Formula; Symmetry; System; Method; Remark; Computed bandgap [eV]; measured
NbW3S8; P-6m2; at a pressure of 1.5 GPa; RPBE; -; 0.00; -
rutile GeO2; P42/mnm; +1.5% biaxial strain in the (001) plane; GGA-PBE; -; 1.11; unstrained GeO2 (rutile, P42/mnm): optical gap = 5.35 eV (direct-allowed transition)
Cr4OS3Cl4; Pmm2; -; LDA; -; 0.00; -
WSSe; -; sheet; GFN1-xTB (tight binding); -; 2.10; -
InGaPSb; Cm; uniaxial strain ∥ [001]: -2.4%, transverse dimensions constant; GGA-PBEsol; -; 0.00; -
NbSi2O6; C222; -; r²SCAN; -; 0.00; -
Pb2SnTiO6; Pmm2; -; HSE06; -; 3.09; -
CaSrHf2O6; Amm2; -; HSE06@PBE; -; 5.52; -
InScO3; P3m1; under biaxial strain of +2.4% in the (11-20) plane; GW (G₀W₀@PBE); -; 3.13; -
ordered AlP0.5Sb0.5; P3m1; -2% [11-20] uniaxial strain; HSE06@PBE; -; 0.80; -
FeB4; Pnnm; -2.4% biaxial strain in the (100) plane; SCAN; -; 0.00; unstrained FeB4 (Pnnm): band gap = 0 eV (a metal, no gap)
K2TiMoO6; Amm2; -; HSE06; -; 1.70; -
MgCd2HgTe4; Cm; -2.4% [001] uniaxial strain; WC; -; 0.68; -
W2MoReS8; P3m1; at a pressure of 8 GPa; PBE+D3(BJ); -; 0.00; -
ScLaAl2O6; P-3m1; -; GW (G₀W₀@PBE); -; 5.07; -
TiSiC2; P63mc; -; revTPSS; -; 1.00; -
In4Ga2P3As3; Cm; +5.4% shear strain between [001] and [010]; GGA-PBEsol; doubtful: the gap is so narrow that the bands may be crossed or inverted; 0.08; -
orthorhombic FeS2; -; under biaxial strain of +1% in the (001) plane; HSE06; -; 1.98; -
WMo3S8; Imm2; -1.5% biaxial strain in the (010) plane; vdW-DF-cx; -; 0.81; -
rhombohedral In2O3; -; uniaxial strain ∥ [11-20]: +2.25%, transverse dimensions constant; PBE+D3(BJ); -; 0.94; unstrained In2O3 (corundum type, R-3c): band gap = 3.0 eV (approximate)
Sb; P4/mmm; -; r2SCAN+D3(BJ); -; 0.00; Sb (amorphous): band gap = 0.1 eV
beta-Sn3N4; -; under biaxial strain of +2% in the (11-20) plane; LAK; -; 0.46; unstrained Sn3N4 (γ, spinel, Fd-3m): band gap = 1.55 eV
zinc-blende GaSb; -; lattice parameters set to GaBi values; HSEsol; -; 0.00; unstrained GaSb (F-43m): band gap = 0.67 eV
wurtzite InN; P63mc; +0.75% [1-100] uniaxial strain; LAK; -; 0.21; unstrained InN (P63mc): band gap = 0.7 eV (photoluminescence)